DFT results

With HSE06@PBE, we obtain for ordered Al₀.₅Ga₁.₅O₃ in Cm, no. 8 a theoretical energy gap of 4.53 eV. In the lab, Al0.5Ga1.5O3 (alloy, monoclinic beta, C2/m) shows a band gap of 5.15 eV (film, XPS energy loss onset).